Simulation summary

Formula  Space group  System  Functional  Result  lab value
ordered In0.5Al0.5BO3  No. 148  -  HSE06 hybrid DFT  computed E_g (direct) 6.06 eV  -
WVMg2O6  No. 1  -  r²SCAN+U fit to orders, Monte Carlo  Curie temperature from energy mapping 62 K  -
FeMg3Y3Sb2  No. 189  -  GGA-PBE  max. atomic moment 2.32 μ_B; μ_0M_s 0.00 T; magnitude of the spin polarization at the Fermi level 0.0 %; lowest energy among non-FM spin configurations, referenced to FM -141 meV per magnetic atom  -
Rb2CrCl4  P42/mnm  -  r²SCAN+rVV10  max. atomic moment 3.32 μ_B; μ_0M_s 0.00 T; lowest energy among non-FM spin configurations, referenced to FM 0.0 meV per magnetic atom  Rb2CrCl4 (K2NiF4 type, I4/mmm): ordered moment = 3.8 μB (for Cr, 4.3 K, neutron scattering); Rb2CrCl4 (phase not stated): saturation magnetisation = 0.227 T
Cu5LuS4  No. 13  -  GGA-PBE  E_form -0.59 eV per atom  -
Mn3LiO6  No. 8  -  r²SCAN+U  computed VBM–CBM gap 0.67 eV  -
Rb2US4  I4/mmm  -  r²SCAN+rVV10  computed VBM–CBM gap 0.67 eV  -
TaSrKO4  No. 63  -  HSE06 hybrid DFT  computed E_g (direct) 5.08 eV; ρ_calc 5.86 g/cm3  -
Fe2Tl3Cl9  No. 164  -  PBE+U  ρ_calc 4.60 g/cm3  -
Cd2FeO4  Pbam  double counting: following, kelvin: 600  PBEsol+DMFT at 600 K, paramagnetic  DMFT band gap in the paramagnetic phase 0.0 eV; largest long-lived local moment along one axis in paramagnetic DMFT 3.9 μ_B; maximum DMFT instantaneous local moment √⟨m_z²⟩ 4.04 μ_B  -
Pt3Sr2O8  No. 166  -  GGA-PBE  computed VBM–CBM gap 0.59 eV  -
Pb4GaCs3  No. 36  -  r2SCAN meta-GGA  E_form -0.32 eV per atom  -
Ru2ThP2  No. 139  -  r2SCAN meta-GGA  atomic volume 16.5 Å3/atom  -
Pt2CeSi  No. 63  -  r2SCAN meta-GGA  ρ_calc 11.89 g/cm3; ΔE vs. competing phases -25 meV/atom; cohesion energy 6.20 eV per atom; electronic density of states at the Fermi level N(E_F) 0.73 per eV per atom  -
GaTaRh2  No. 225  -  r2SCAN meta-GGA  ρ_calc 12.73 g/cm3; cohesion energy 6.01 eV per atom; electronic density of states at the Fermi level N(E_F) 0.93 per eV per atom  -
OsTaSi  No. 46  -  GGA-PBE  atomic volume 14.9 Å3/atom  -
CoNi2Te2  No. 11  -  GGA-PBE  E_form -0.11 eV per atom  -
Al2C3N6  No. 12  -  r2SCAN meta-GGA  magnetization M 0.00 μB/atom  -
ZrI3  P-62m  -  HSE06 hybrid DFT  computed VBM–CBM gap 1.14 eV  -
ordered Rb0.5K0.5FeS2  No. 5  -  r2SCAN meta-GGA  magnetization M 0.00 μB/atom  -
Cs2IO6  No. 65  -  r2SCAN meta-GGA  max. atomic moment 0.47 μ_B; μ_0M_s 0.10 T; magnitude of the spin polarization at the Fermi level 63 %; lowest energy among non-FM spin configurations, referenced to FM 10 meV per magnetic atom  -
NiO  No. 225  -  HSE06 hybrid DFT  computed E_g (direct) 4.99 eV; ρ_calc 6.82 g/cm3  density = 6.67 g/cm³ (cubic, 298 K); NiO (R-3m): band gap = 4.0 eV (powder, O K-edge x-ray emission and absorption)
Bi2O3  No. 114  -  HSE06 hybrid DFT  computed VBM–CBM gap 2.68 eV  band gap = 2.58 eV (β, tetragonal)
NiSrF6  No. 166  -  r²SCAN+U  E_form -2.65 eV per atom  -